Compound, Symmetry, System, measured, Method, Remark, Result
CsPbF2I, Pmmm, -, -, PBE+D3(BJ), -, volume 31 Å³/atom
BaSrCrO3, Imm2, external pressure of 3 GPa, -, PET-OMat-S (machine-learned potential), doubtful: it relaxed to a cell whose proportions differ from the given one's by over 8%, volume 16 Å³/atom
Mg5ZnO6, Cmmm, -, -, GGA-PBE, -, energy of formation -2.5 eV/atom
TiRu2IrO8, P2/m, -, -, GGA-PBE, -, density of states within about 0.4 eV of the Fermi level 0.595 states/eV per atom
Ga2Al2N2AsP, P2, "biaxial ε∥ = +0.5%, (001) plane", -, r²SCAN, -, computed band gap 0.0 eV
CsK2, P63/mmc, "biaxial ε∥ = -3%, (0001) plane", -, MACE-MPA-0 (machine-learned potential), -, volume 84 Å³/atom
rutile stannic oxide, P42/mnm, -, "formation enthalpy -581 kJ/mol (cassiterite, 298 K)", GGA-PBEsol, doubtful: it includes the strain energy of another functional's geometry, energy of formation -1.8 eV/atom
BaAl2ZrO6, P4/mmm, -, -, GGA-PBEsol, -, computed smallest direct gap 2.129 eV
perovskite SrTaNO2, -, "+4.5% biaxial strain in (100), no Poisson relaxation", -, GGA-PBEsol, -, mean electron mass 0.44 m_e
FeCo2NiB2, Cm, -, -, GGA-PBEsol, -, lattice constant a 6.931 Å; lattice constant b 4.175 Å; lattice constant c 4.937 Å; density 8.282 g/cm³; mean distance to the nearest neighbour 2.101 Å; β of the conventional cell 134.5 °
PbS (lead(II) sulfide), Fm-3m, lattice fixed to that of PbSe, unstrained PbS (Fm-3m): band gap 0.41 eV (direct), GW (G0W0@PBE), -, computed band gap 1.1 eV
ZrWTi2N4, P-3m1, -, -, GGA-PBEsol, -, lattice constant a 2.930 Å; lattice constant c 11.07 Å; density 8.614 g/cm³; mean distance to the nearest neighbour 2.153 Å; shortest distance from W to its first shell of neighbours 2.193 Å; longest distance from W to its first shell of neighbours 2.193 Å
Y2InN3, C2/m, -, -, GGA-PBEsol, -, energy relative to the Immm order -2.248 meV/atom
ordered WS1.25Se0.75, Cm, "ordering with Cm symmetry, 40% of pairs unlike", -, HSE06@PBE, -, computed smallest direct gap 1.871 eV
AlScO3, P3m1, -, -, WC, doubtful, hole mass (harmonic mean over directions) 5.238 m_e
Mo2S3 (dimolybdenum trisulfide), P21/m, "biaxial ε∥ = +1.2%, (100) plane", unstrained Mo2S3 (P21/m): volume 16.48 Å³/atom (diffraction), GFN1-xTB (tight binding), doubtful: it relaxed to a cell whose proportions differ from the given one's by over 8%, volume 19 Å³/atom
TaMoTe4, -, 2D sheet, -, WC, -, density of states within about 0.2 eV of the Fermi level 0.727 states/eV per atom
TiGeSiO6, P2, -, -, GLLB-SC, -, computed smallest direct gap 6.903 eV
MoSeTe, R3m, -, -, LDA (VWN), -, hole mass (harmonic mean over directions) 1.069 m_e
B1 aluminum nitride, -, "biaxial ε∥ = -4.5%, (110) plane", -, MEAM (force field), -, "energy relative to the unstrained cell 87.17 meV/atom; mean in-plane stress, positive in tension -40.89 GPa"
SrCaF4, P4/mmm, -, -, PET-MAD-S 1.6 (machine-learned potential), -, volume 15 Å³/atom
Ba2N (dibarium nitride), R-3m, -, "band gap 0 eV (metallic, no gap)", GGA-PBE, -, computed band gap 0.0 eV
ScInGa2O6, P-3m1, -, -, GGA-PBE, -, mean electron mass 0.31 m_e
L10 NiFe, P4/mmm, "ε = +1% along [100], all other strain components zero", -, MACE-MPA-0 (machine-learned potential), -, "energy relative to the unstrained cell 1.080 meV/atom; uniaxial stress, positive in tension 2.996 GPa"